As measured, TiN (Fm-3m) has a density of 5.4 g/cm³ (cubic (fcc)) and a cohesive energy of 6.6 eV per atom (NaCl type). r2SCAN predicts that TiN has a density ρ of 5.42 g/cm3, a cohesive energy per atom of 6.68 eV per atom and a DOS at EF of 0.407 per eV per atom.
r2SCAN+DMFT at 600 K with a fixed double counting, paramagnetic predicts that E-phase TiNiSi has a DMFT-calculated electronic gap of the paramagnet of 0.0 eV, a largest DMFT instantaneous on-site magnetic moment (z component) of 1.60 μB and a maximum single-axis long-lived local moment of the paramagnetic phase from DMFT of 0.10 μB.
r2SCAN predicts that BaThN₂ in P6₃/mmc has an E_form of -1.4 eV per atom.
the RPA on formation and cohesion (on r2SCAN's orbitals) gives BaHg8 in C2/m a RPA formation energy of -0.201 eV per atom and a RPA atomization energy per atom of 0.76 eV per atom.
r2SCAN+U predicts that Mn₂Sn₃O₈ in C2/m has an incompressibility of 131 GPa.
Measurements on MgSe (Fm-3m) find a bulk modulus of 62.8 GPa (powder, energy-dispersive X-ray diffraction under pressure). r2SCAN predicts that zinc-blende MgSe in F4̄3m has an incompressibility of 50 GPa.
r2SCAN gives Ca₂Pd₄Ge₃ (111) in Cmce a vacuum work function of 3.2 eV.
r2SCAN predicts that FeNiSi in Pnma has a highest magnetic moment on any atom of 2.33 μB, a Js of 0.00 T, a magnitude of the spin polarization at the Fermi level of 0.00 % and an energy change from FM to the most stable non-FM ordering of -48 meV per magnetic atom.
r2SCAN gives NdErFe₁₇ in R3m (remark: 4f moments left out) a magnetic moment per atom of 2.3 μB/atom.
r2SCAN predicts that Ti₄Cr₂Ge₅ in Ibam has a G of 93 GPa and a Young modulus of 221 GPa.
r2SCAN gives Ba₂Sr(AsO₄)₂ in R3̄m an incompressibility of 81 GPa.
derived from DFT (r2SCAN) predicts that Cu2ZnSiS4 in Pc has an energy gap Eg of the r²SCAN calculation used as input to G₀W₀ of 2.13 eV.